Sc₂ZnSnN₄ (#6); DFT-HSE06; theoretical smallest direct gap 2.128 eV
Rh₂ZnGe (#123); AM05; lowest optical phonon at the zone centre (negative if imaginary) 103.0 cm⁻¹
indium nitride (#187); DFT-r2SCAN; volume 13.1 Å³ per atom [experimental value: InN (P63mc): volume = 15.39 Å³/atom (diffraction)]
SrAuSn (P4/nmm); BEEF-vdW; volume 29.9 Å³ per atom [experimental value: SrAuSn (Pnma): volume = 25.91 Å³/atom (diffraction)]
Ba₂HgP₂ (#139); PBEsol+D3; elastic constant C11 61.77 GPa; elastic constant C12 29.32 GPa; elastic constant C13 0.82 GPa; elastic constant C33 67.49 GPa; elastic constant C44 -1.51 GPa
AgHSe (#39), +1% isotropic strain within the (100) plane; HSE06+D3(BJ) (remark: doubtful: it relaxed to a cell whose proportions differ from the given one's by over 8%; without LO-TO splitting); highest zone-center phonon frequency 2359 cm⁻¹
CaMgTl₂Cl₆ (#148); GAM; mean electron effective mass 0.60 electron masses
AgAlSnS4 (I-4), +1.6% biaxial strain in the (001) plane, other dimensions held; DFT-r2SCAN (remark: without LO-TO splitting); highest zone-center phonon frequency 440 cm⁻¹
LaTiNO₂ (#24); DFT-HSE06; theoretical band gap 2.29 eV
alpha-AgGaO2 (R-3m), -2% uniaxial strain along [0001]; DFT-HSE06; theoretical band gap 2.16 eV [experimental value: unstrained AgGaO2 (α, R-3m): band gap = 2.4 eV]
Ba₂AuP (#225); PBEsol+D3; lowest optical phonon at the zone centre (negative if imaginary) 67.96 cm⁻¹
L12 Ni3Mn (Pm-3m); DFT-HSE06; volume 11.6 Å³ per atom [experimental value: volume = 11.60 Å³/atom (diffraction)]
Cs₂HgIBr₃ (#71); PET-MAD-S 1.6 (machine-learned potential); formation energy -1.47 eV per atom
Au2GeTe3 (Cmc21); vdW-DF-cx (remark: doubtful: the cells may differ in a second way, such as a distortion that only some of them made, so their differences needn't come from the stated change); formation energy 0.20 eV per atom
Ba₂N₂Cl (#15); DFT-r2SCAN (remark: without LO-TO splitting); highest zone-center phonon frequency 1294 cm⁻¹
Ca₂Ag (#139); BLYP; lowest optical phonon at the zone centre (negative if imaginary) 112.3 cm⁻¹
Sr₂Cd₃O₅ (#71); DFT-r2SCAN; density of states within about 0.2 eV of the Fermi level 0.056 states/eV per atom
Ca₃SeC₃ (#65), +0.5% axial strain in the [010] direction; vdW-DF-C09 (remark: without LO-TO splitting); highest zone-center phonon frequency 1667 cm⁻¹
MgAl2GeN4 (I-42m); DFT-r2SCAN; formation energy -1.15 eV per atom
ScZrRuCu (#216); DFT-PBEsol; volume 16.6 Å³ per atom
Y2Ni2Te (P-6m2), +2% biaxial strain in the (0001) plane; DFT-HSE06 (remark: without LO-TO splitting); highest zone-center phonon frequency 205 cm⁻¹
Al3N2P (Imm2); DFT (LDA); volume 12.8 Å³ per atom
ordered AlAs₀.₄P₀.₆ (#160); PET-OMat-S (machine-learned potential); formation energy -0.56 eV per atom
CrRh₂Sn (#139); DFT (LDA); density of states within about 0.4 eV of the Fermi level 0.691 states/eV per atom; largest spin moment on one atom 2.622 μB